crystal; symmetry; case; theory; remark; result; lab value
epsilon-Ag₃Sn(100) slab; -; thickness t = 7.3 Å; RPBE; -; calculated E_gap 0.00 eV; bulk Ag3Sn (Pmmn): band gap 0 eV (a metal, no gap)
NbS₂Cl₂; C2/m; -; optB88-vdW; -; V/N 21.8 A^3/atom; volume 21.90 Å³/atom (diffraction)
HfZrTi3MoN6; Cm; -; PET-OMat-S (machine-learned potential); -; "G_Hill 132.2 GPa; Young's modulus (Voigt–Reuss–Hill average) 338.1 GPa; frequency of the highest optical mode at Γ in the computed cell 638.9 1/cm; ΔE_mix vs. Cm Hf₂Ti₃MoN₆ and Cm Zr₂Ti₃MoN₆ -0.639 meV atom⁻¹; Poisson's ratio ν_H in the Hill approximation 0.279; polycrystalline longitudinal elastic wave velocity v_l 7.441 km s⁻¹"; -
SnBiSbTe₄; R3m; -; DFT-LDA; -; formation energy from the elements -0.21 eV/atom; -
La₄Hf₃O₁₂; R3̄; -; DFT (PBEsol); -; orientationally averaged effective hole mass (harmonic average) 1.091 m_e; -
Sr2PdO3; Immm; -; DFT (PBEsol); -; "unit cell dimension a 3.507 Å; b-axis length 3.983 Å; c 12.70 Å"; a = 3.544, b = 3.97, c = 12.84 Å (diffraction, on the paper's own axes)
PtAuSn8; C222; -; PET-MAD-S 1.6 (machine-learned potential); -; V/N 24.8 A^3/atom; -
ScInGa₂Al₄O₁₂; P1; -; HSEsol; doubtful: it includes the strain energy of another functional's geometry; ΔE_mix vs. Cm InGaAl₂O₆ and Cm ScGaAl₂O₆ 1.386 meV atom⁻¹; -
SiGe; P1; substitutional arsenic on the germanium site (AsGe) (site 6 of 6), 1 of 24 replaced; DFT (PBEsol); doubtful: it includes the strain energy of another functional's geometry; substitution energy 0.39 eV; -
Li₂Ag(112̄0) slab; R3m; thickness t = 5.9 Å; MACE-MPA-0 (machine-learned potential); -; surface energy γ 0.56 J/m2; -
CsK3Cl2I2; I4/mmm; -; DFT (PBEsol); -; elastic Debye temperature θ_D 144.9 K; -
MnP-type PdGe; Pnma; (001) surface, 6.2 Å film; r2SCAN meta-GGA; doubtful: it includes the strain energy of another functional's geometry; surface energy γ 1.29 J/m2; -
In2GaP3; P3m1; (11-20) surface, 4.1 Å film; PBE0@PBE; -; calculated minimum direct band gap 3.402 eV; -
Hf₅ZrSi₂O₁₆; I4̄m2; -; r2SCAN meta-GGA; -; formation energy from the elements -3.65 eV/atom; -
MoWSe₄; P3̄m1; substitutional antimony on the selenium site (SbSe) (site 2 of 4), 1 of 24 replaced; DFT (PBE); doubtful: it includes the strain energy of another functional's geometry; substitution energy 2.20 eV; -
W₂CoNi(110) slab; Pmmm; thickness t = 6.5 Å; DFT (PBE); -; density of states within about 0.2 eV of the Fermi energy 1.161 states/eV per atom; -